orthorhombic K3OCl [Pnma]
functional: r²SCAN+rVV10
net magnetic moment μ: 0.00 μ_B/atom

hexagonal In4Ni2Tm3 [P-6]
functional: DFT-r2SCAN
ΔE_f: -0.59 eV atom⁻¹

ScAlO3 perovskite [Pnma]
functional: DFT-PBEsol
crystallographic density D_x: 4.30 g/cm³
lab value: density = 4.28 g/cm³ (perovskite)

tetragonal Pb2Pt2Ac [P4/nmm], (111) slab
functional: DFT-r2SCAN
remark: perhaps lowered by a distortion
surface energy σ: 0.69 J m-2

monoclinic BiPbCsF6 [P2_1/m], element: F, temperature: 800, vacancies: 0
functional: PET-MAD, by classical dynamics
log10 D*(F) at 800 K (value or upper limit, perfect crystal, universal-potential MD): -4.85 cm²/s
universal-MLIP MD log₁₀(σ) for F ion conduction in the defect-free lattice at T = 800 K (value or upper bound): 0.03 S/cm
activation energy of fluorine self-diffusion in the pristine crystal from universal-potential molecular dynamics: 0.22 eV

orthorhombic barium monogermanide (BaGe) [Cmcm]
functional: DFT-PBE
average volume per atom: 33.5 A^3/atom
lab value: volume = 32.45 Å³/atom (diffraction)

Tl impurity in Cu at 500 °C and +0.4 GPa
functional: DFT-PBEsol
remark: positive pressure is hydrostatic tension
solute–vacancy exchange barrier: 0.293 eV
lattice relaxation volume of the solute: 11.5 Å3
jump-rate prefactor: 2.31 THz

orthorhombic IrTeI [Pmmn]
functional: r²SCAN+rVV10
net magnetic moment μ: 0.00 μ_B/atom